formula; symmetry; functional; resistivity at 300 K [μΩ cm]; expt.
YbPb; P4/mmm; r2SCAN; 15.1; -
ThAuSn; Imm2; PBEsol; 102.0; -
Pd5InSi; P4/mmm; r2SCAN; 7.7; -
Zr2B2C; R-3m; PBEsol; 7.0; -
Pd5InAs; P4/mmm; r2SCAN; 12.9; -
Li2Pt2H3; Pmmm; PBEsol; 4.1; -
RaAuH2; I4/mcm; PBEsol; 34.5; -
HfTi2Os3; P4/mmm; r2SCAN; 5.1; -
SrPt3Be2; P6/mmm; PBEsol; 8.3; -
Ca2Pt2Al; Immm; PBEsol; 12.9; -
Ni6Be2H3; P4/mmm; r2SCAN; 7.7; -
ScMgIn; P-62m; r2SCAN; 37.5; -
BaPd2Ge; P63/mmc; PBEsol; 20.0; -
D022-TiGa3; I4/mmm; r2SCAN; 11.9; -
Mg2Ni3Be; R-3m; r2SCAN; 11.3; -
CaC6; R-3m; r2SCAN; 18.1; resistivity 46 μΩ cm (in the basal plane, 300 K, dc four-probe)